A neutral vacancy on the Mo sublattice (V_Mo) (site 3 of 7) in orthorhombic ordered W0.1875Mo0.8125 [Amm2, orthorhombic] (periodic cell with 32 atoms) was studied in DFT (r2SCAN) (remark: doubtful), where its DOS within ~0.4 eV of EF equals 0.549 states/eV per atom. Within DFT (r2SCAN), hexagonal Ag2V3S6Te [P-62m, hexagonal] is found to have a DOS within ~0.4 eV of EF of 0.426 states/eV per atom. Within DFT-PBEsol, a neutral vacancy on the Sc sublattice (V_Sc) in trigonal Y2ScGa6 [P-31m, trigonal] (periodic cell with 54 atoms) is found to have a DOS within ~0.4 eV of EF of 0.449 states/eV per atom. Within optPBE-vdW, Mo at the Mn position (Mo_Mn) in cubic TiMnRuAl [F-43m, cubic] (1 of 8 replaced) is found to have a DOS within ~0.4 eV of EF of 0.886 states/eV per atom, a spin polarization near the Fermi level of -63.99 % and a highest spin magnetic moment among all atomic sites of 2.533 μB. Within rMGGAC, rhombohedral Li4Pt3Si [R32, rhombohedral] is found to have a DOS within ~0.4 eV of EF of 0.254 states/eV per atom. monoclinic Rh8CoNi [P2/m, monoclinic] was studied in optB88-vdW, where its DOS within ~0.4 eV of EF equals 1.401 states/eV per atom, its spin polarization near the Fermi level equals -7.67 % and its highest spin magnetic moment among all atomic sites equals 1.649 μB. Within r2SCAN-L, Heusler NbCo2Al [Fm-3m, cubic] is found to have a DOS within ~0.4 eV of EF of 0.282 states/eV per atom, a spin polarization near the Fermi level of 91.28 % and a highest spin magnetic moment among all atomic sites of 1.067 μB. In the lab, it shows an ordered moment of 0.67 μB (for Co). Pb substituting for Sb in Mo5Sb4 [I4/m] (1 in 12) was studied in DFT (r2SCAN), where its DOS within ~0.4 eV of EF equals 0.568 states/eV per atom. Ag at the Au position (Ag_Au) (next to 12 Au) in cubic RhAu7 [Fm-3m, cubic] (1 of 28 replaced) was studied in r2SCAN+D3(BJ)-ATM+SOC, where its DOS within ~0.4 eV of EF equals 0.555 states/eV per atom. Cd substituting for Al in A15 Nb3Al [Pm-3n] (25% Cd) was studied in MVS, where its DOS within ~0.4 eV of EF equals 1.148 states/eV per atom. Au at the Cu position (Au_Cu) (site 2 of 2) in hexagonal YbCu2 [P63/mmc, hexagonal] (dopant: Au, 12.5%) was studied in DFT-PBEsol (remark: doubtful: the average over energy may be far from the value at the Fermi level itself, and can even change the other way), where its DOS within ~0.4 eV of EF equals 2.967 states/eV per atom. The neutral Sr self-interstitial (Sr_i) in tetragonal Ba4Sr5Ir [I4/mmm, tetragonal] (periodic cell with 30 atoms) was studied in hybrid DFT (HSE06), where its DOS within ~0.4 eV of EF equals 0.909 states/eV per atom. B at the C position (B_C) in cubic La6In2CO [Fm-3m, cubic] (1 of 4 replaced) was studied in DFT (r2SCAN), where its DOS within ~0.4 eV of EF equals 0.531 states/eV per atom. Within optB88-vdW, a neutral Ge-on-Ru antisite in MgLaRu2Ge2 [P4mm] (24-atom cell) is found to have a DOS within ~0.4 eV of EF of 0.479 states/eV per atom. Within r2SCAN+rVV10+SOC, Al at the Sn position (Al_Sn) in trigonal YNiSn [P31m, trigonal] (1 of 9 replaced) is found to have a DOS within ~0.4 eV of EF of 0.465 states/eV per atom. A neutral vacancy on the Fe sublattice (V_Fe) (site 1 of 3) in rhombohedral LaY2Fe9 [R-3m, rhombohedral] (periodic cell with 36 atoms) was studied in DFT (r2SCAN), where its DOS within ~0.4 eV of EF equals 0.789 states/eV per atom, its spin polarization near the Fermi level equals -58.37 %, its net spin magnetic moment per cell equals 54.92 μB and its highest spin magnetic moment among all atomic sites equals 2.555 μB. Within DFT-PBEsol, a neutral C vacancy (site 2 of 3) in ZrTi5C6 [P-3m1] (48-atom cell) is found to have a DOS within ~0.4 eV of EF of 0.206 states/eV per atom. Within DFT (r2SCAN), Sn at the Al position (Sn_Al) in cubic RhCuAl2 [Fm-3m, cubic] (1 of 16 replaced) is found to have a DOS within ~0.4 eV of EF of 0.353 states/eV per atom. Within TM, a neutral vacancy on the Zr sublattice (V_Zr) (site 3 of 3) in trigonal Zr3Ta2AlC2 [P3m1, trigonal] (periodic cell with 32 atoms) is found to have a DOS within ~0.4 eV of EF of 0.616 states/eV per atom. A neutral In-on-Pt antisite (site 5 of 5) in FePt12In3 [P4/mmm] (32-atom cell) was studied in r2SCAN+rVV10, where its DOS within ~0.4 eV of EF equals 0.492 states/eV per atom, its spin polarization near the Fermi level equals 2.93 %, its net spin magnetic moment per cell equals 10.08 μB and its highest spin magnetic moment among all atomic sites equals 3.642 μB. Within DFT-PBEsol, a neutral Ca vacancy in Ca2Ni4InSb3 [P-4m2] (30-atom cell) is found to have a DOS within ~0.4 eV of EF of 0.582 states/eV per atom. Within DFT-PBEsol, orthorhombic TiAg4Al [Cmmm, orthorhombic] is found to have a DOS within ~0.4 eV of EF of 0.443 states/eV per atom. Au at the Ti position (Au_Ti) in D022 TiAl3 (1 of 9 replaced) was studied in DFT (r2SCAN), where its DOS within ~0.4 eV of EF equals 0.421 states/eV per atom. A neutral Sb-on-Ga antisite (site 2 of 6) in Ga6AlAsSb6 [R3m] (42-atom cell) was studied in DFT-PBEsol, where its DOS within ~0.4 eV of EF equals 0.122 states/eV per atom. Bi at the Si position (Bi_Si) in tetragonal WSi [P4/nmm, tetragonal] (1 of 16 replaced) was studied in OFR2, where its DOS within ~0.4 eV of EF equals 0.300 states/eV per atom. Within DFT (LDA), a neutral Si antisite on the Ge site (Si_Ge) (4-fold site) in monoclinic GeSiC3 [Cm, monoclinic] (periodic cell with 30 atoms) is found to have a DOS within ~0.4 eV of EF of 0.121 states/eV per atom. Pb at the In position (Pb_In) (site 2 of 2) in tetragonal ordered MgIn0.8Ga0.2 [P4/mmm, tetragonal] (1 of 16 replaced) was studied in DFT (LDA) (remark: doubtful), where its DOS within ~0.4 eV of EF equals 0.370 states/eV per atom. CaCu4SbAs [Cmmm] was studied in hybrid DFT (HSE06), where its DOS within ~0.4 eV of EF equals 0.136 states/eV per atom. A neutral Mo antisite on the Ta site (Mo_Ta) in tetragonal TaWMo5 [I4mm, tetragonal] (periodic cell with 35 atoms) was studied in DFT-PBEsol, where its DOS within ~0.4 eV of EF equals 0.522 states/eV per atom. Within GAM, SrPd4Si [Pmma] is found to have a DOS within ~0.4 eV of EF of 0.337 states/eV per atom. Pb at the Y position (Pb_Y) in ThSi2-type YSi2 (1 of 10 replaced) was studied in WC, where its DOS within ~0.4 eV of EF equals 0.427 states/eV per atom. P substituting for N (site 3 of 3) in Nb2W5C2N5 [P-6m2] (20% P) was studied in r2SCAN+rVV10, where its DOS within ~0.4 eV of EF equals 0.309 states/eV per atom.